Computed values

In experiments on VMoO5 (P4/n), the ordered moment is 0.41 μB (for V, 2 K, neutron powder diffraction). When VMoO5 in P4/n is calculated with optB88-vdW, the largest spin moment on one atom is 0.851 μB.
When the (100) facet of BiHf2SbTi2 in No. 107 (d_slab = 5.9 Å) is calculated with HSE (remark: doubtful: it includes the strain energy of another functional's geometry), the surface energy is 1.68 J/m².
We ran PET-MAD-S 1.6 (machine-learned potential) on GaIn3Rh4Zr4 in No. 44 and found that its volume is 18.4 Å³ per atom.
When the (100) facet of Cl2Cs2F4Rh in No. 139 (d_slab = 3.5 Å) is calculated with SevenNet-l3i5 (machine-learned potential), the surface energy is 0.15 J/m².
When a neutral Se vacancy (site 6 of 7) in Ta4MoS3Se7 in R3m (45-atom cell, from the pure elements) is calculated with rev-vdW-DF2 (remark: doubtful: it includes the strain energy of another functional's geometry), the formation energy is 2.85 eV.
When the (110) facet of Ag5Al2 in No. 139 (d_slab = 10.8 Å) is calculated with LDA, the density of states within about 0.2 eV of the Fermi level is 0.338 states/eV per atom.
When GaPt2Si in No. 11 is calculated with r²SCAN, the lattice constant a is 5.583 Å, the lattice constant b is 3.541 Å and the lattice constant c is 6.256 Å.
We ran r²SCAN on the (010) facet of Ag2Te3 in No. 71 (d_slab = 4.3 Å) and found that its surface energy is 0.51 J/m².
We ran PBEsol+DMFT on a substitutional Re impurity at the Mn site (Re_Mn) in AlMn2Ti in No. 123 (on 1 of 16 sublattice sites) and found that its largest lasting moment of a d shell in the paramagnet is 1.551 μB and its largest instantaneous moment of a d shell is 2.396 μB.
We ran r2SCAN+SOC on GaMgPd4Zn2 in No. 123 and found that its density of states within about 0.4 eV of the Fermi level is 0.298 states/eV per atom.
When the (010) facet of AsGeNSr2 in No. 11 (d_slab = 5.9 Å) is calculated with mBEEF, the ionization energy is 3.23 eV.
When the (001) facet of low-temperature orthorhombic sodium cyanide in No. 59 (d_slab = 4.9 Å) is calculated with HISS, the ionization energy is 8.82 eV.
When a neutral vacant Ag site (Va_Ag) (site 3 of 3) in Ag5Pt3 in No. 166 (supercell of 32 atoms) is calculated with HISS, the density of states within about 0.4 eV of the Fermi level is 0.281 states/eV per atom.
When Bi3O7Si in No. 20 is calculated with r²SCAN, the volume is 13.2 Å³ per atom.
We ran LDA on Pb3Se4Sn in No. 123 (remark: doubtful: it includes the strain energy of another functional's geometry) and found that its formation energy is -0.47 eV per atom.
We ran GAM on GeNb4Se8 in No. 12 (remark: doubtful: it includes the strain energy of another functional's geometry) and found that its formation energy is -0.35 eV per atom.